First-principles data

* PdNiSn2 in Pmn21: DFT-PBEsol volume 18 Å³/atom
* BiF5 in P63/mmc: DFT (LDA) computed band gap 2.2 eV
* HgMn$_3$STe$_3$ in P3m1, No. 156, on the lattice of Mg3HgSTe3: DFT-PBEsol largest spin moment on one atom 4.416 μB
* YAH (yttrium orthoaluminate): revPBE formation energy -3.1 eV/atom; vs experiment: YAlO3 (perovskite, Pnma): formation enthalpy = -1813.4 kJ/mol (298 K)
* TiVCN in P4/mmm, No. 123: DFT-PBEsol elastic Debye temperature 954.6 K
* AlBaBO$_3$F$_2$ in P$\bar{6}$2c, No. 190: PBE+D3(BJ) volume 12 Å³/atom; vs experiment: AlBaBO3F2 (P63/m): volume = 12.12 Å³/atom (diffraction)
* Ga5AlN6 in P31m: DFT-PBEsol computed band gap 2.0 eV
* SnTiZrSe$_6$, 2D form, +2.4% biaxial strain in its plane: LAK ionization energy 6.3 eV
* FeI$_3$O$_9$ in P6$_3$, No. 173, +2.4% uniaxial strain along [0001]: DFT-PBE (remark: not the ground state; doubtful) net magnetic moment 0.4 μB/atom
* TiSiC$_2$ in R3m, No. 160: PET-OMat-S (machine-learned potential) bulk modulus 172 GPa
* SnBa$_2$S$_4$ in Ama2, No. 40: PET-MAD-S 1.6 (machine-learned potential) formation energy -1.7 eV/atom
* AlInN$_2$ in R3m, No. 160, -0.8% uniaxial strain along [0001]: DFT-PBE hole mass (harmonic mean over directions) 0.317 m_e, energy relative to the unstrained cell 0.815 meV/atom, uniaxial stress, positive in tension -2.347 GPa
* CoNi3SiPb3 in Pm, on the lattice of CoNi3SiGe3: DFT-PBE density of states within about 0.2 eV of the Fermi level 0.288 states/eV per atom
* RhRu$_5$ in Pmm2, No. 25, +2% biaxial strain in the (001) plane: PET-OMat-S (machine-learned potential) volume 14 Å³/atom
* PbLi$_2$ in Fm$\bar{3}$m, No. 225: PET-MAD-S 1.6 (machine-learned potential) (remark: without LO-TO splitting) highest zone-center phonon frequency 269 cm-1
* Zr$_2$SrBaO$_6$ in Fm$\bar{3}$m, No. 225: PET-OMat-S (machine-learned potential) volume 15 Å³/atom